{"compound": "ordered In0.25Ga0.75Te", "space_group": "P3m1, #156", "method": "PBE+D3(BJ)", "remark": "doubtful: the gap is so narrow that the bands may be crossed or inverted", "calculated E_g [eV]": 0.1}
{"compound": "lithium sulphide", "space_group": "Fm-3m, #225", "system": "fixed Li2Se cell", "method": "GW (G0W0 from PBE)", "calculated E_g [eV]": 5.1}
{"compound": "A-type yttrium(III) oxide", "space_group": "P-3m1, #164", "system": "under +4.5% shear between [11-20] and [0001]", "method": "HSE06@PBE", "calculated E_g [eV]": 5.9, "experiment": "unstrained Y2O3 (cubic, Ia-3): band gap 5.6 eV"}
{"compound": "Zn5SSe2Te2", "space_group": "Imm2, #44", "system": "-0.8% strain applied along the [100] axis", "method": "DFT (LDA)", "calculated E_g [eV]": 0.8}
{"compound": "ordered GeS0.5Se0.5", "system": "two-dimensional structure", "method": "DFT-PBE", "calculated E_g [eV]": 1.1}
{"compound": "Nb3HfO8", "space_group": "Pmmm, #47", "system": "under biaxial strain of +0.8% in the (001) plane", "method": "DFT-r2SCAN", "calculated E_g [eV]": 0.0}
{"compound": "TaBi2PO8", "space_group": "Cm, #8", "method": "HSE06+D3(BJ)", "calculated E_g [eV]": 4.2}
{"compound": "L12 Pd3La", "space_group": "Pm-3m, #221", "system": "under biaxial strain of -3% in the (001) plane", "method": "DFT-PBEsol", "calculated E_g [eV]": 0.0, "experiment": "unstrained Pd3La (Pm-3m): band gap 0 eV (a metal, no gap)"}
{"compound": "TiSiO4", "space_group": "P4122", "method": "HSE06+D3(BJ)", "calculated E_g [eV]": 5.2}
{"compound": "InB2N3", "space_group": "C2/m, #12", "method": "DFT (LDA)", "remark": "doubtful: the cells may differ in a second way, such as a distortion that only some of them made, so their differences needn't come from the stated change", "calculated E_g [eV]": 0.3}
{"compound": "ScBiSeTe2", "system": "two-dimensional structure", "method": "HSE03", "calculated E_g [eV]": 1.4}
{"compound": "Mg2PbSeTe2", "space_group": "Imm2, #44", "method": "HSE06@PBE", "calculated E_g [eV]": 1.8}
{"compound": "SnAu2Ag", "space_group": "Pmm2, #25", "system": "[010] axis strained by +3.6%, remaining dimensions unchanged", "method": "DFT (LDA)", "calculated E_g [eV]": 0.0}
{"compound": "Al3GaO6", "space_group": "R-3", "system": "R-3 order with 50% unlike pairs", "method": "HSE06@PBE", "calculated E_g [eV]": 6.7, "experiment": "Al3GaO6 (alloy, R-3c): band gap 7.88 eV (film, XPS energy-loss onset)"}
{"compound": "table salt", "system": "-1.5% strain applied along the [111] axis", "method": "GW (G0W0 from PBE)", "calculated E_g [eV]": 8.1, "experiment": "unstrained NaCl (NaCl structure, Fm-3m): band gap 8.5 eV (approximate value)"}
{"compound": "Cu6SeTe5", "space_group": "P3m1, #156", "system": "at 1.5 gigapascals", "method": "DFT-PBE", "calculated E_g [eV]": 0.0}